DFT results

## ordered BiSbS$_{0.5}$TeSe$_{1.5}$ [Cm]
PET-MAD-S 1.6+D3(BJ) (machine-learned potential) results
volume: 29.5 Å^3/atom

## ordered Ga$_{0.5}$Al$_{0.5}$N(11-20) [P3m1], 6.3 Å film
DFT-PBEsol results
E$_{vac}$ − E$_{VBM}$: 5.89 eV

## ordered In$_{0.4}$Ga$_{0.6}$As(010) [Cm], 4.1 Å film
DFT-r2SCAN results
surface energy: 0.50 J/m2

## BaSiN$_{2}$(001) [Cmce], 3.8 Å film
DFT-PBE results
computed band gap E$_{g}$: 1.27 eV
experimental value: bulk BaSiN2 (Cmce): band gap = 4.1 eV (powder, diffuse reflectance)

## In$_{2}$GaP$_{2}$Sb(11-20) [P3m1], 4.3 Å film
DFT-r2SCAN results
remark: doubtful: it includes the strain energy of another functional's geometry
surface energy: 0.38 J/m2

## B$_{2}$PN [Cm]
GFN1-xTB (tight binding) results
bulk modulus K: 231 GPa

## Pd$_{5}$AlI$_{2}$ [I4/mmm]
SevenNet-l3i5 (machine-learned potential) results
remark: doubtful: it includes the strain energy of another functional's geometry
E$_{form}$: -0.44 eV per atom

## PbSbS$_{2}$Br [C2/m]
LAK results
remark: doubtful: it includes the strain energy of another functional's geometry
E$_{form}$: -0.70 eV per atom